| compound | space group | case | theory | remark | result | observed |
|---|---|---|---|---|---|---|
| Ni2AlB2 | Cmmm, orthorhombic | - | PBEsol+DMFT | - | computed band-gap energy 0.00 eV | - |
| NaGaAsH | P6_3mc, hexagonal | - | PBEsol | - | minimum optical phonon frequency ω_min at the Γ point (imaginary modes negative) 47.97 1/cm | - |
| BaMoSbO6 | P-31c | - | PBEsol | - | volume 15.5 Å³ per atom | - |
| CoPt2Zn | P4mm | - | mBEEF | - | computed band-gap energy 0.00 eV | - |
| C22H14 | P-1, triclinic | at a pressure of 0.5 GPa | rVV10 | - | volume 8.8 Å³ per atom | C22H14 (P-1) at ambient pressure: volume = 9.68 Å³/atom (293 K, diffraction) |
| NaClF6 | R-3m | - | HSE06 | - | computed band-gap energy 4.40 eV | - |
| ZrTiGe2O8 | I-4, tetragonal | (001) in-plane biaxial strain of +2.4% | HSE06 | - | computed min. direct gap 4.091 eV; m_h* (harmonic average over directions) 0.948 m₀; total energy per atom referenced to zero strain 17.02 meV atom⁻¹; avg. in-plane stress (+ = tension) 11.14 GPa | - |
| IrCoCu2Al6 | P3m1 | - | MACE-MPA-0 (machine-learned potential) | - | volume 14.8 Å³ per atom | - |
| Al7PSb6 | I-4m2, tetragonal | - | HSE06 | - | c33 91.17 GPa; c44 43.23 GPa; Poisson's ratio (Voigt–Reuss–Hill average) 0.258; Vickers hardness predicted by an empirical model 5.212 GPa; longitudinal wave speed c_L in a polycrystal 5.120 km/s; transverse elastic wave velocity in the polycrystal 2.924 km/s | - |
| Sc4AsTeSe3 | P-1, triclinic | P-1 site ordering, fraction of unlike pairs = 44% | r2SCAN+SOC | doubtful: it includes the strain energy of another functional's geometry | formation enthalpy -1.70 eV/atom | - |
| CaCoSb2 | P4/nmm, tetragonal | - | r2SCAN | doubtful | formation enthalpy -0.49 eV/atom | - |
| BaMn3O4 | Cmmm | - | PBEsol | - | volume 14.5 Å³ per atom | - |
| LaCuSb | P6_3/mmc, hexagonal | - | BEEF-vdW | - | volume 25.4 Å³ per atom | - |
| Fe4ZnGa3 | R-3m, rhombohedral | ε_[1-100] = -1.6%, uniaxial | PBEsol+DMFT | - | long-time d-shell moment in the paramagnet (maximum over sites) 1.043 Bohr magnetons; largest instantaneous d-electron local moment 1.930 Bohr magnetons; quasiparticle mass renormalization 2.191 | - |
| Cr5Ir | P4/mmm, tetragonal | (001) in-plane biaxial strain of -1.5% | AM05 | doubtful | net magnetization 0.00 μ_B/atom | - |
| CdHg4SeTe4 | Imm2, orthorhombic | - | LDA | - | computed band-gap energy 0.00 eV | - |
| Y2FeCo3 | R-3m, rhombohedral | - | N12 | - | volume 14.9 Å³ per atom | - |
| C20H16Br4FeS8Se8 | P-1, triclinic | - | rVV10 | - | cell length a 6.629 Å; unit-cell parameter b 8.118 Å; c-axis length 33.23 Å; ρ_calc 2.833 g/cm³; average nearest-neighbour interatomic distance 1.474 Å; shortest H–X distance (X in the first shell) 1.091 Å | - |
| Pt4Ni | I4/mmm | - | EAM (force field) | - | volume 14.1 Å³ per atom | - |
| NbAg2 | Immm | on the lattice of NbPt2 | LDA+SOC | - | density of states within about 0.2 eV of the Fermi energy 0.716 states/eV per atom; Fermi velocity averaged over the Fermi surface 3.697 10⁵ m/s | - |
| NaAuCl4 | C2/c, monoclinic | - | MACE-MPA-0 (machine-learned potential) | - | Voigt–Reuss–Hill shear modulus 3.75 GPa; Hill Young's modulus E_H 9.77 GPa; Poisson's ratio (Voigt–Reuss–Hill average) 0.302; longitudinal wave speed c_L in a polycrystal 1.962 km/s; transverse elastic wave velocity in the polycrystal 1.044 km/s; elastic Debye temperature θ_D 112.9 K | - |
| TiVMoGa4 | I-4m2, tetragonal | - | PET-OMAD-S (machine-learned potential) | - | volume 14.9 Å³ per atom | - |
| Ag4Pt4Bi | I4/mmm, tetragonal | - | PET-OMat-S (machine-learned potential) | - | minimum optical phonon frequency ω_min at the Γ point (imaginary modes negative) 65.80 1/cm | - |
| LiVNO | Pmmn, orthorhombic | - | PBEsol | - | density of states within about 0.2 eV of the Fermi energy 0.349 states/eV per atom; Voigt–Reuss–Hill shear modulus 131.9 GPa; Hill Young's modulus E_H 316.2 GPa; Poisson's ratio (Voigt–Reuss–Hill average) 0.199; longitudinal wave speed c_L in a polycrystal 8.898 km/s; transverse elastic wave velocity in the polycrystal 5.456 km/s | - |
| ilmenite-type ZnSnO3 | R-3 | - | r2SCAN | - | cell length a 5.310 Å; c-axis length 14.07 Å; ρ_calc 6.727 g/cm³; average nearest-neighbour interatomic distance 2.035 Å; shortest Zn–X distance (X in the first shell) 2.032 Å; first-shell Zn bond distance (max.) 2.294 Å | a = 5.284, c = 14.091 Å (powder, X-ray diffraction) |
| BaMo2O4 | I4_1/amd, tetragonal | - | BLYP | - | net magnetization 0.00 μ_B/atom | - |
| Li8TiSnO8 | Amm2, orthorhombic | - | LDA | doubtful: it includes the strain energy of another functional's geometry | formation enthalpy -2.36 eV/atom | - |
| SrIrGe3 | I4mm, tetragonal | ε_[110] = +0.75%, uniaxial | PBEsol | - | density of states within about 0.2 eV of the Fermi energy 0.335 states/eV per atom; total energy per atom referenced to zero strain 0.353 meV atom⁻¹; tension-positive uniaxial stress 0.779 GPa | - |
| Sn4Si9C | Cm, monoclinic | ε_[001] = +1.6%, uniaxial | r2SCAN | - | total energy per atom referenced to zero strain 2.639 meV atom⁻¹; tension-positive uniaxial stress 2.462 GPa | - |
| Ti2VW3 | P4/mmm, tetragonal | - | MACE-MPA-0 (machine-learned potential) | - | c44 37.68 GPa; Poisson's ratio (Voigt–Reuss–Hill average) 0.387; longitudinal wave speed c_L in a polycrystal 4.378 km/s; transverse elastic wave velocity in the polycrystal 1.880 km/s; elastic Debye temperature θ_D 253.5 K | - |
| TiMo4 | C2/m, monoclinic | (010) in-plane biaxial strain of +2% | SevenNet-l3i5 (machine-learned potential) | - | volume 16.1 Å³ per atom | - |
| RhNi4 | I4/mmm, tetragonal | +2% biaxial (001) strain at constant perpendicular cell length | PBEsol+DMFT | - | long-time d-shell moment in the paramagnet (maximum over sites) 0.369 Bohr magnetons; largest instantaneous d-electron local moment 1.270 Bohr magnetons; quasiparticle mass renormalization 2.166 | - |